Computed values

Compound & Space group & System & Theory & Remark & Result & measured \\
\hline
Zr$_2$N$_2$S & C2/m, no. 12 & biaxially strained by +2.4% in the (11$\bar{2}$0) plane & DFT (LDA) & - & calculated maximum gap around the Fermi energy 0.464 eV; calculated HOMO-LUMO gap 0.464 eV & Zr2N2S (P63/mmc): optical gap 2.9 eV (film, nanostructure, 99 nm, ellipsometry) \\
GaAl$_4$As$_3$Sb$_2$ & R3m, no. 160 & - & DFT (LDA) & doubtful: the gap is so narrow that the bands may be crossed or inverted & calculated minimum vertical band gap 0.016 eV & - \\
SnGeSi$_4$O$_{12}$ & C2, no. 5 & - & DFT (PBEsol) & doubtful: the cell and its end members may not have kept one structure & energy of mixing ΔE$_{mix}$ (reference states: GeSi$_2$O$_6$ and SnSi$_2$O$_6$, both in space group C2) 2.036 meV per atom & - \\
α-V2O5 & Pmmn & sheet, 2 layers & DFT (LDA) & - & ionization potential 8.96 eV & - \\
AlIn3Sb2Bi2 & Fmm2 & - & PBE+D3(BJ) & - & mean nearest-neighbour (NN) distance of aluminum for a coordination number of 12 3.402 Å & - \\
TiCoNiSi$_6$ & P3m1, no. 156 & - & DFT (PBE) & - & lattice parameter a 3.691 Å; unit-cell edge length c 10.86 Å & - \\
NbW$_3$ & Cmmm, no. 65 & (010) surface, 9.0 Å thick film & DFT (PBE) & doubtful & density of states within about 0.2 eV of the Fermi energy 0.662 states/eV per atom & - \\
In$_2$AlP$_2$Sb & I$\bar{4}$m2, no. 119 & Pb on the In site (PbIn), site fraction 1/10 & BLYP & doubtful: it includes the strain energy of another functional's geometry & ΔE$_{sub}$ 0.97 eV & - \\